HSEsol gives Zn2HgGe3As6 (space group C2) a N(E) within ~0.4 eV of E_F of 0.050 states/eV per atom.

optB88-vdW predicts that orthorhombic NbRuRhPt (space group #47) has a ΔH_f of -0.5 eV/atom.

HSE06 hybrid DFT predicts that tetragonal CdPbSb2 (space group #122) has a cell volume per atom of 36 Å3/atom.

r2SCAN meta-GGA predicts that tetragonal RhCuAl4 (space group #124) (remark: without LO-TO splitting) has a maximum zone-center phonon frequency (no LO-TO splitting) of 374 cm-1.

r2SCAN meta-GGA gives hexagonal sodium hydride (NaH) (space group #194) a mass density of 1.427 g/cc, a nearest-neighbor distance averaged over all atoms of 2.411 Å, an a of 3.318 Å, a unit-cell edge length c of 5.856 Å and a mean distance d_avg of the 6 nearest atoms from the Na site of 2.411 Å. As measured, NaH (rock salt, Fm-3m) has a density of 1.38 g/cm³ (direct determination).

HSE06 hybrid DFT predicts that cubic Lu3InS (space group #221) (with the lattice vectors of Sc3InS) has a N(E) within ~0.2 eV of E_F of 0.312 states/eV per atom.

TASK predicts that trigonal ZrSn2S2Se4 (space group #156) has an orientationally averaged effective hole mass (harmonic average) of 0.654 mₑ.

r2SCAN meta-GGA gives CsCl-type barium monotelluride a cell volume per atom of 38 Å3/atom. In the lab, BaTe (Fm-3m) shows a volume of 42.62 Å³/atom (diffraction).

optB88-vdW predicts that rhombohedral BaCu4P2 (space group #166) has a cell volume per atom of 17 Å3/atom.

PBEsol+DMFT predicts that rhombohedral Mn2GaB6 (space group #166) has a largest local d moment surviving at long times in the paramagnet of 2.798 μ_B and a largest instantaneous d-electron local moment of 3.195 μ_B.

DFT (PBEsol) gives monoclinic Mg4TaNbN6 (space group #8) (remark: without LO-TO splitting) a maximum zone-center phonon frequency (no LO-TO splitting) of 838 cm-1.

DFT-LDA gives trigonal Ga2AlAsSb2 (space group #156) (uniaxial [0001] strain of +2.25%, laterally clamped) a computed E_g of 0.0 eV.

DFT (PBEsol) predicts that monoclinic YScAu2O6 (space group #10) has a computed smallest valence-to-conduction band gap at the same k-point of 0.627 eV.

DFT (PBEsol) predicts that MoFeCoSi (space group F-43m) has a ΔH_f of -0.2 eV/atom.

HISS gives orthorhombic HgZn2SeTe2 (space group #44) (under uniaxial strain of +1% in the [010] direction) a computed smallest valence-to-conduction band gap at the same k-point of 1.414 eV, an energy difference ΔE with respect to the unstrained lattice of 0.570 meV per atom and a tension-positive uniaxial stress of 0.642 GPa.

HSE06 hybrid DFT predicts that Gd2AsO2 (space group I4/mmm) has a bulk modulus B of 78 GPa.

DFT-LDA gives Ga2AlN2Sb (space group Cm) a N(E) within ~0.2 eV of E_F of 0.207 states/eV per atom.

RS-DDH+SOC predicts that MgZn4Se3Te2 (space group R3m) (+2% biaxial strain in the (0001) plane) has a computed smallest valence-to-conduction band gap at the same k-point of 1.345 eV.

PET-OMat-S (machine-learned potential) predicts that orthorhombic lanthanum cobaltate (LaCoO3) (space group #74) has a lowest zone-center optical phonon frequency (negative if imaginary) of 71.90 cm-1.

HSE06 hybrid DFT predicts that orthorhombic Mg2ZnO3 (space group #71) has a computed E_g of 3.0 eV.

DFT (PBEsol) gives Zr2AgAl (space group P4/mmm) a bulk modulus B of 114 GPa.

r2SCAN meta-GGA gives tetragonal Ti4Fe (space group #87) (biaxial ε_∥ = +1.6%, (001) plane) a lowest zone-center optical phonon frequency (negative if imaginary) of 82.41 cm-1.

optB88-vdW predicts that NaLi3Be2S4 (space group Cm) (remark: doubtful) has an electron band mass of 0.77 mₑ.

rVV10 gives rhombohedral GePbC3 (space group #166) a ΔH_f of 1.2 eV/atom.

BLYP gives orthorhombic SrScAgSe3 (space group #63) a cell volume per atom of 26 Å3/atom.

DFT (PBEsol) predicts that W3VSe4Te4 (space group Pmm2) has a N(E) within ~0.4 eV of E_F of 0.327 states/eV per atom.

PET-OMat-S (machine-learned potential) predicts that trigonal YScAlN3 (space group #156) has a C44 of 110.3 GPa, an isotropic Poisson ratio (VRH) of 0.259, a polycrystalline P-wave velocity of 8.204 km s⁻¹, a S-wave velocity of the polycrystalline material of 4.679 km s⁻¹ and a Debye temperature from elastic constants of 685.2 K.

DFT-LDA gives tetragonal Rb2ZrClI4Br (space group #107) a cell volume per atom of 35 Å3/atom.

HISS predicts that tetragonal Hf2NbAg (space group #123) (remark: doubtful: it relaxed to a cell whose proportions differ from the given one's by over 8%) has a N(E) within ~0.2 eV of E_F of 0.586 states/eV per atom and a mean carrier speed at the Fermi energy of 4.830 10⁵ m/s.

MACE-MPA-0 (machine-learned potential) predicts that CoZnSi (space group P21/m) has a cell volume per atom of 14 Å3/atom.

PET-OMat-S (machine-learned potential) gives rhombohedral Na4ZnAsP (space group #160) a cell volume per atom of 26 Å3/atom.

DFT (PBEsol) predicts that orthorhombic Al5Sb3O3 (space group #25) has a bulk modulus B of 60 GPa.